First-principles data

Task: estimate the PBE result for cubic strontium fluoride [Fm-3m] (+1.6% biaxial strain in the (110) plane, other dimensions held).
Answer: effective mass of electrons 0.52 m_e

Q: What does MACE-MPA-0 (machine-learned potential) give for Ga3AlSb3As [R3m]?
A: The Hill-averaged shear modulus GH is 25.81 GPa, the E_VRH is 66.21 GPa, the C11 is 90.97 GPa, the C12 is 33.30 GPa, the C13 is 27.04 GPa and the C33 is 100.4 GPa.

Q: What does GFN1-xTB (tight binding) give for In2PAs [P3m1] (P3m1 order with 50% unlike pairs)?
A: The relative energy taking the P3m1 atomic ordering with 25% unlike-species pairs as zero is -4.868 meV atom⁻¹.

Task: estimate the PBEsol result for the barium hafnium nitride BaHfN2 [R3m] (-1.2% biaxial strain in the (0001) plane).
Answer: atomic volume 19.0 Å³/atom

Task: estimate the PBE result for the lutetium gallium oxide LuGaO3 [P63/mmc].
Answer: length of lattice vector a 3.481 Å, lattice constant c 11.80 Å, calculated density 7.849 g/cm^3 and nearest-neighbor distance averaged over all atoms 2.011 Å
When LuGaO3 (phase not stated) is measured, the density is 8.8 g/cm³.

Q: What does SevenNet-0 (machine-learned potential) give for the cesium lithium gallium chloride Cs2LiGaCl6 [Fm-3m]?
A: The Hill-averaged shear modulus GH is 7.70 GPa, the E_VRH is 20.64 GPa, the C11 is 25.99 GPa, the C12 is 19.25 GPa, the C44 is 13.25 GPa and the ν_VRH is 0.340.

Q: What does PET-OMat-S+D3(BJ) (machine-learned potential) give for the indium gallium aluminum arsenide InGaAlAs3 [Cm]?
A: The bulk modulus B0 is 64 GPa.

Q: What does LDA give for V2Pt3SSe9 [P3m1] (+2.25% shear strain between [0001] and [1-100])?
A: The density of states within about 0.4 eV of the Fermi energy is 0.494 states/eV per atom, the DOS spin polarization near EF is 62.62 % and the max. atomic spin moment ms is 1.497 Bohr magnetons.

Task: estimate the PBEsol result for spinel MgV2O4 [Fd-3m] (remark: not the ground state).
Answer: max. atomic spin moment ms 1.484 Bohr magnetons
In the lab, MgV2O4 (Fd-3m) shows an ordered moment of 0.47 μB (for V, the component along c, at a low temperature, by neutron diffraction, on a single crystal).

Task: estimate the rSCAN result for Ni5In4Sn intermetallic [Cm] (remark: doubtful: it includes the strain energy of another functional's geometry).
Answer: formation energy per atom -0.02 eV atom⁻¹

Q: What does PBE+D3(BJ) give for the hafnium zirconium titanium telluride HfZrTi2Te8 [P2/m] (remark: doubtful)?
A: The density of states within about 0.4 eV of the Fermi energy is 0.395 states/eV per atom.

Q: What does WC give for rock-salt lanthanum monosulfide [Fm-3m]?
A: The density of states within about 0.2 eV of the Fermi energy is 0.546 states/eV per atom and the Fermi-surface average of vF is 7.244 10⁵ m/s.

Q: What does r2SCAN give for TlBiS2 (thallium bismuth sulfide) [R-3m] (remark: without LO-TO splitting)?
A: The highest phonon wavenumber at q = 0 (without LO–TO splitting) is 244 1/cm.

Q: What does r2SCAN give for IrCoCuAl intermetallic [F-43m] (remark: doubtful: it includes the strain energy of another functional's geometry)?
A: The formation energy per atom is -0.27 eV atom⁻¹.

Task: estimate the AM05 result for Zn2SSe [Ima2].
Answer: atomic volume 20.9 Å³/atom

Task: estimate the PBEsol result for the gold indium phosphide Au4InP [F-43m].
Answer: atomic volume 19.2 Å³/atom